First-principles data

At the DFT (PBEsol) level, FeSe2I in C2/m shows a density of states within about 0.4 eV of the Fermi level of 0.911 states/eV per atom and a largest spin moment on one atom of 0.722 μB.

At the EAM (force field) level, Mo₃Pt₃Co₂ in Pmm2 shows a volume of 14.5 Å³ per atom.

At the rev-vdW-DF2 level, Sn₃SSe₃Te₂ in P3m1 shows a computed band gap of 0.00 eV.

According to DFT (PBEsol), Fe₅Si in P4/mmm (remark: doubtful: it relaxed to a cell whose proportions differ from the given one's by over 8%) has a volume of 10.7 Å³ per atom.

According to hybrid DFT (HSE06), AuInSn in C2/m (remark: doubtful: it includes the strain energy of another functional's geometry) has an energy of formation of -0.10 eV per atom.

At the optB86b-vdW level, YFeIrSi₂ in I-4m2 shows a density of states within about 0.2 eV of the Fermi level of 0.443 states/eV per atom.

At the DFT (PBEsol) level, Bi₂TeO₆ in Aea2 (-0.75% biaxial strain in the (001) plane) shows a mean electron mass of 0.46 electron masses.

At the r2SCAN+D4 level, C8H10N14O4 in P-1 shows a volume of 9.7 Å³ per atom. In the lab, C8H10N14O4 (P-1) shows a volume of 9.96 Å³/atom (150 K, diffraction).

At the DFT (r2SCAN) level, Li₂TaBiO₆ in R3 (+3% shear strain between [0001] and [11-20]) shows an onset of strong absorption (10 per μm) of 2.672 eV, a reflectance at 589 nm of 20.26 %, a refractive index at 589 nm of 2.637, an extinction coefficient at 589 nm of 0.005, a refractive index at 193 nm of 1.847 and an extinction coefficient at 193 nm of 1.457.

According to HISS, C₄H₁₄F₂CoN₂O₆ in P2₁/c (remark: doubtful) has a hole mass (harmonic mean over directions) of 9.035 m_e.

According to hybrid DFT (HSE06), ScBi3Ru2O9 in C2/m (at 20 GPa) has a density of states within about 0.4 eV of the Fermi level of 0.093 states/eV per atom, a spin polarisation near the Fermi level of -73.22 % and a largest spin moment on one atom of 0.692 μB.

At the MACE-MPA-0 (machine-learned potential) level, NbS₂ in I4₁/a (remark: doubtful: it relaxed to a cell whose proportions differ from the given one's by over 8%; without LO-TO splitting) shows a top optical phonon of 362 cm⁻¹. As measured, NbS2 (3-layer polytype, R3m) has a highest zone-centre phonon of 450 cm⁻¹ (Raman spectroscopy).

At the DFT (PBEsol) level, BaPdO₃ in P6₃/mmc (remark: doubtful: the cell is unstable against strain in DFT) shows an elastic constant C11 of 144.6 GPa, an elastic constant C12 of 56.53 GPa, an elastic constant C13 of 36.91 GPa, an elastic constant C33 of 210.6 GPa and an elastic constant C44 of -17.18 GPa.

At the DFT (r2SCAN) level, Ti₂RuNi₂Al₅ in P4/mmm shows a volume of 13.9 Å³ per atom.

At the hybrid DFT (HSE06) level, AlIn₂Sb₃ in Imm2 (-2% uniaxial strain along [100]) shows a density of states within about 0.4 eV of the Fermi level of 0.293 states/eV per atom.

At the hybrid DFT (HSE06) level, Mn₅Pb₂Al in I4/mmm (remark: doubtful: it relaxed to a cell whose proportions differ from the given one's by over 8%) shows a lowest optical phonon at the zone centre (negative if imaginary) of -39.18 cm⁻¹.

At the DFT (r2SCAN) level, Y2BiC2 in I4/mmm shows a volume of 20.7 Å³ per atom.

According to HSE06+D3, GaCl₃ in P-1 (at 8 GPa) has a computed band gap of 4.67 eV.

At the DFT (LDA) level, ferroelectric LiTaO3 in R3c (+3.38% shear strain between [0001] and [11-20]) shows a computed band gap of 3.68 eV. Experimentally, unstrained LiTaO3 (R3c) has a band gap of 4.7 eV.

At the PBEsol+SOC level, FeBr₄ in I-42m shows a density of states within about 0.2 eV of the Fermi level of 0.808 states/eV per atom, a largest spin moment on one atom of 3.199 μB and a largest orbital moment on one atom, in size of 0.140 μB.

According to rev-vdW-DF2, TaPt₂Ni in Pmmn has an energy of formation of -0.68 eV per atom.

According to MACE-MPA-0 (machine-learned potential), Sr₃Ta₂ZrO₉ in P-3m1 has a volume of 13.8 Å³ per atom.

According to BLYP, Mg₂Ge₃ZnS₆ in P2/m has a computed band gap of 0.00 eV.

At the r2SCANh level, MnZnF4 in P-1 (remark: not the ground state) shows a largest spin moment on one atom of 4.450 μB.